Computed values

formula & symmetry & case & functional & result & lab value \\
\hline
NiMn₃Se₄ & Pmn2₁ & - & r²SCAN & magnetic moment 0.38 μB/atom & - \\
RbOH & P4mm & - & r²SCAN+rVV10 & density 3.85 g/cm³; energy above competing phases 46 meV/atom; cohesive energy 3.41 eV/atom & RbOH (P21/m): density 3.203 g/cm³ (284 K) \\
Ba2Cr3NiAs4 & C2/m & - & r²SCAN & density 5.97 g/cm³; cohesive energy 3.79 eV/atom; states at Fermi level 0.58 per eV per atom & - \\
rhombohedral perovskite CsGeBr₃ & - & - & HISS & computed band gap by HISS 1.78 eV; computed excess of the least direct gap over the band gap by HISS 0.00 eV & - \\
Na₂SrBi₂O₅ & C2 & - & r²SCAN+rVV10 & formation energy -1.79 eV/atom & - \\
CuMn₂ScSe₄ & P4₂/nmc & - & PBE & magnetic moment 0.00 μB/atom & - \\
LiNbN₂ & R3̄m & - & r²SCAN+rVV10 & density 5.15 g/cm³; energy above competing phases 26 meV/atom; cohesive energy 5.64 eV/atom & - \\
CsFeF₃ & Cmmm & - & r²SCAN+U & computed least direct gap 3.36 eV & - \\
UPt₂GaSi & P4/nmm & - & PBEsol, Reuss's bound at 300 K & Reuss bulk modulus at 300 K by PBEsol 159 GPa & - \\
Ag₂FeSnS₄ & I4̄2m & - & PBE & density 4.65 g/cm³; energy above competing phases 87 meV/atom; cohesive energy 3.43 eV/atom & density 4.77 g/cm³ (hocartite, calculated for ideal formula, X-ray cell) \\
LiVI₃ & R3c & - & a test of r²SCAN+U+rVV10's magnetic order (no splitting calculated) & mean altermagnetic splitting in HSE06 0.000 eV & - \\
Mn₂FeIr₅ & P4/mmm & - & r²SCAN & density 17.08 g/cm³; energy above competing phases 50 meV/atom; cohesive energy 6.09 eV/atom; states at Fermi level 0.78 per eV per atom & - \\
LiSc₂Rh₅B₂ & P4/mmm & - & r²SCAN & computed band gap 0.00 eV & - \\
K₂AgZnF₆ & P4/mmm & - & r²SCAN & density 4.09 g/cm³; energy above competing phases 17 meV/atom; cohesive energy 3.55 eV/atom; states at Fermi level 0.09 per eV per atom & - \\
LaOI & P4/nmm & - & r²SCAN & density 5.65 g/cm³; energy above competing phases -179 meV/atom; cohesive energy 5.75 eV/atom & - \\
K3NaW2Tc2O12 & R-3m & - & r²SCAN+rVV10 & density 6.24 g/cm³; energy above competing phases 10 meV/atom; cohesive energy 5.59 eV/atom & - \\
VO & Pbcm & - & r²SCAN+U & volume 10.0 Å³/atom & VO (Fm-3m): volume 8.57 Å³/atom (diffraction) \\
Ra3As2S8 & R-3c & - & r²SCAN+rVV10 & formation energy -1.26 eV/atom & - \\
LaYAg₂Te₄ & P3̄m1 & element: Ag & PBEsol, harmonic & lowest optical phonon at Γ (negative if imaginary) by PBEsol 33 cm⁻¹; highest phonon at Γ without the LO shift by PBEsol 185 cm⁻¹; lowest phonon among the waves that double the cell (negative if imaginary) by PBEsol 19 cm⁻¹; most imaginary phonon (negative, or 0 if there is none) by PBEsol 0 cm⁻¹; top of the phonon spectrum by PBEsol 189 cm⁻¹; mean phonon frequency by PBEsol 92 cm⁻¹ & - \\
PuNi₂Ge₂ & I4/mmm & - & r²SCAN & formation energy -0.58 eV/atom & - \\
CsAuO & I4/mmm & - & DD-r²SCANH with spin-orbit coupling & excess of the least direct gap over the band gap by DD-r2SCANH 0.00 eV & - \\
K₂S₂ & P6₃/mmc & - & HSEsol & magnetic moment 0.00 μB/atom & - \\
VMnCoAl & P4₂/mmc & - & PBE & magnetic moment 0.00 μB/atom & - \\
NaBeSb & P6₃/mmc & - & derived from diffusion Monte Carlo on cohesion (with LDA's fixed nodes, against r²SCAN) & lowering of the cohesive energy by diffusion Monte Carlo 0.16 eV per atom & - \\